Simulation summary

Formula & Space group & Case & Method & Remark & Volume [Å³ per atom] & experiment \\
\hline
monoclinic PbSnSeTe & P2$_1$/m, #11 & - & PET-MAD-S 1.6 (machine-learned potential) & - & 31.5 & - \\
rhombohedral Cd$_3$Zn$_2$SSe$_4$ & R3m, #160 & - & LDA+U & - & 24.0 & - \\
orthorhombic perovskite bismuth indate & Pna2$_1$, #33 & - & SevenNet-l3i5 (machine-learned potential) & - & 14.6 & volume = 13.99 Å³/atom (diffraction) \\
NbMo & C2/m & - & MACE-MPA-0 (machine-learned potential) & - & 16.8 & - \\
cubic aluminum vanadate & Fd$\bar{3}$m, #227 & - & PBEsol & - & 10.9 & - \\
tetragonal LaAuGa$_6$ & P4/mmm, #123 & pressure: 20 GPa & TM & doubtful: the cell isn't fully relaxed & 16.5 & - \\
orthorhombic Be$_2$HgZnTe$_4$ & Pmm2, #25 & - & r2SCAN+rVV10 & - & 26.6 & - \\
tetragonal CuTl$_3$P$_2$Te$_2$ & P$\bar{4}$m2, #115 & - & r2SCAN & - & 29.6 & - \\
orthorhombic Cd$_3$ZnTe$_3$S & Pmm2, #25 & under uniaxial strain of +1% in the [001] direction & r2SCAN & - & 30.8 & - \\
cubic MgHg$_3$O$_4$ & P$\bar{4}$3m, #215 & - & r2SCAN & - & 16.0 & - \\
tetragonal Al$_2$GeS & I$\bar{4}$2d, #122 & -0.5% isotropic strain within the (110) plane & PBE0+SOC & - & 21.8 & - \\
HfZrTiSe5S & Cm & - & r2SCAN+D3(BJ) & - & 23.9 & - \\
MgLuPdAg & F-43m & - & SevenNet-0 (machine-learned potential) & - & 19.6 & - \\
rock-salt GaTe & Fm-3m & +2.25% biaxial strain in the (001) plane & LDA & - & 25.2 & unstrained GaTe (C2/m): volume = 29.94 Å³/atom (diffraction) \\
HP1-SiS2 & P21/c & +1.6% uniaxial strain along [010] & r2SCAN+D3(BJ) & - & 22.9 & unstrained SiS2 (I-42d): volume = 21.34 Å³/atom (diffraction) \\
RbAuSe2O8 & P-1 & - & SevenNet-0 (machine-learned potential) & - & 18.0 & RbAuSe2O8 (C2/m): volume = 15.55 Å³/atom (diffraction) \\
monoclinic Hg$_5$ZnS$_5$Te & Cm, #8 & - & r2SCAN0 & - & 27.0 & - \\
tetragonal LiBTiO$_4$ & I$\bar{4}$, #82 & - & PBEsol & - & 10.8 & - \\
Ba2NiPt2 & P-3m1 & - & HISS & - & 32.0 & - \\
rhombohedral AgSnP & R3m, #160 & - & r2SCAN & - & 27.1 & - \\
β-Ga2O3 & C2/m & - & GFN1-xTB (tight binding) & - & 11.2 & volume = 10.44 Å³/atom (273 K, diffraction) \\
half-Heusler TiPtGe & F$\bar{4}$3m, #216 & under uniaxial strain of +2% in the [111] direction & rMS-RPBEl & - & 17.7 & - \\
tetragonal Ba$_2$Cu$_2$CoO$_2$S$_2$ & I4/mmm, #139 & pressure: 6 GPa & PBEsol & - & 15.4 & - \\
TiNiSb & F-43m & - & MS1 & - & 17.1 & volume = 16.92 Å³/atom (diffraction) \\
rhombohedral Ca$_2$SSe & R$\bar{3}$m, #166 & under uniaxial strain of +0.75% in the [0001] direction & r2SCAN & - & 24.8 & - \\
rhombohedral BaRhZn$_2$ & R$\bar{3}$m, #166 & - & r2SCAN+SOC & - & 23.5 & - \\
tetragonal ScPdGaAl$_4$ & P4/mmm, #123 & - & PET-MAD-S 1.6 (machine-learned potential) & - & 17.0 & - \\
rhombohedral AlBP$_2$ & R3m, #160 & - & CHGNet 0.3.0 (machine-learned potential) & - & 15.6 & - \\
trigonal BeZn$_2$Te$_3$ & P3m1, #156 & pressure: 2 GPa & PBEsol & - & 25.1 & - \\
orthorhombic Zr$_3$TaNi$_2$ & Fmm2, #42 & - & r2SCAN & - & 17.4 & - \\
cubic Zn$_2$Al & Fm$\bar{3}$m, #225 & - & MACE-MPA-0 (machine-learned potential) & - & 18.3 & - \\
tetragonal Hf$_2$RuCu & P4/mmm, #123 & - & LDA & - & 16.0 & - \\